Computed values

Calculations on LaNaSSe (space group R3m) with PET-OMat-S (machine-learned potential) yield a bulk modulus B0 of 34 GPa.

Experiment gives BaBi2O6 (P-31m) a = 5.576, c = 5.785 Å (powder, diffraction). With r²SCAN, we obtain for BaBi2O6 (space group P-31m) a mass density of 6.875 g/cm3, an average nearest-neighbor distance of 2.183 Å, an a-axis length of 5.606 Å, a cell parameter along the c axis of 5.779 Å and a mean bond length between the Ba site and its 6 nearest neighbours of 2.731 Å.

Calculations on BiP₃O₄F₄ (space group P1) with r2SCAN+D4 yield a volume per atom of 15 A^3/atom.

With WC, we obtain for Au₅Mn (space group Cmmm) (using the MnPd₅ cell parameters) a magnetic moment of 0.7 μB per atom.

With PET-MAD-S 1.6 (machine-learned potential), we obtain for PbCd₅SSe₅ (space group R3) (remark: without LO-TO splitting) a highest phonon wavenumber at q = 0 (without LO–TO splitting) of 236 cm^-1.

With rev-vdW-DF2, we obtain for Mo₂V (space group I4/mmm) a volume per atom of 15 A^3/atom.

Calculations on TiCo2Pt (space group P4/mmm) with SevenNet-l3i5 (machine-learned potential) yield a heat of formation of -0.5 eV atom⁻¹.

With PBEsol, we obtain for SiGe (space group R-3m) (-0.75% biaxial strain in the (0001) plane) a volume per atom of 21 A^3/atom.